{"compound": "β-GaSe", "space_group": "P6₃/mmc", "system": "(0001) biaxial strain, ε = -2.25%", "method": "PBE+D3(BJ)", "cell volume per atom [Å³/atom]": 24, "observed": "unstrained GaSe (P63/mmc): volume = 24.24 Å³/atom (diffraction)"}
{"compound": "SnTe", "system": "sheet, uniaxial strain ε_yy = -1.5%, y in-plane and ⊥ shortest lattice vector", "method": "RPBE", "remark": "doubtful: the k-points may have missed a band edge, or a crossing of bands", "electron affinity (EA) [eV]": 3.2}
{"compound": "AlGaIn₂O₆", "space_group": "Cm", "system": "+2.25% shear, axes [100] and [010]", "method": "MACE-MPA-0 (machine-learned potential)", "strain-induced change in total energy [meV/atom]": 0.561, "shear stress [GPa]": 0.743}
{"compound": "O₃SnZn", "space_group": "Pnma", "system": "using the CdSnO₃ cell parameters", "method": "DFT (PBE)", "harmonic mean of the directional hole effective masses [m_0]": 2.272}
{"compound": "MgN₂Sn", "space_group": "R3m", "method": "hybrid DFT (HSE06)", "computed direct gap E_g,dir [eV]": 0.607, "observed": "MgN2Sn (alloy, Fm-3m): band gap = 2.3 eV"}
{"compound": "AsAuCl₆Cs₂", "space_group": "P4/mmm", "method": "DFT (PBEsol)", "formation enthalpy [eV atom⁻¹]": -1.2}
{"compound": "Mo₆S₈Sn Chevrel phase", "system": "uniaxial strain ∥ [0001]: -0.8%", "method": "DFT (PBEsol)", "strain-induced change in total energy [meV/atom]": 0.692, "stress along the uniaxial loading direction (positive for tension) [GPa]": -1.467}
{"compound": "Bi₃InS₃Se₃", "space_group": "R3m", "method": "PBE+D3(BJ)", "electron effective mass m* [m_0]": 0.18}
{"compound": "FeMnNi₆", "space_group": "P4/mmm", "system": "(001) biaxial strain, ε = +1%", "method": "SCAN", "density of states N(E) averaged over approximately E_F ± 0.2 eV [states/eV per atom]": 0.435, "near-E_F spin polarization [%]": -33.76, "maximum local spin moment [Bohr magnetons]": 3.630}
{"compound": "WMoSe2Te2", "space_group": "P3m1", "system": "+6.75% shear strain between [11-20] and [0001]", "method": "GLLB-SC", "remark": "doubtful: the differences between the cells may be largely numerical noise or rounding", "electron effective mass m* [m_0]": 0.48}
{"compound": "Hf₂Si₄TiV", "space_group": "Pm", "system": "using the Hf₂ZrTiSi₄ cell parameters", "method": "r²SCAN+SOC", "density of states N(E) averaged over approximately E_F ± 0.2 eV [states/eV per atom]": 0.474}
{"compound": "CoNi3GeSi3", "space_group": "Pm", "system": "+6.75% shear strain between [100] and [010]", "method": "GFN1-xTB (tight binding)", "remark": "doubtful: it relaxed to a cell whose proportions differ from the given one's by over 8%", "strain-induced change in total energy [meV/atom]": 10.66, "shear stress [GPa]": 3.756}